First-principles data

Q: What does r²SCANh give for Pt5Se4 [P21/c]?
A: The cell parameter a is 6.603 angstrom, the length of lattice vector b is 4.626 angstrom, the lattice constant c is 11.185 angstrom and the unit-cell angle β is 101.81 deg.
When it is measured, a = 6.577, b = 4.61, c = 11.122 Å (X-ray diffraction, on the paper's own axes).

Q: What does PBE0 give for FeBr2 [P-3m1, #164] (remark: in its own antiferromagnetic order)?
A: The total magnetic moment per atom is 0.00 μ_B/atom.
Measurements on it find a saturation moment per atom of 1.416 μB (in a saturating field, 4.2 K, magnetization above the metamagnetic transition at 3.15 T).

Q: What does r²SCAN+D4 give for hcp Sc [P63/mmc, #194]?
A: The cell parameter a is 3.277 angstrom and the lattice constant c is 5.316 angstrom.
Experiment gives it a = 3.31 Å (hcp).

Q: What does DFT (LDA) give for Fe14Y2B [P42/mnm, #136]?
A: The longitudinal wave velocity v_l is 6.43 km s⁻¹, the transverse sound speed c_T is 3.58 km s⁻¹ and the Debye characteristic temperature is 527 K.
In experiments on it, the Debye temperature is 429 K (298 K).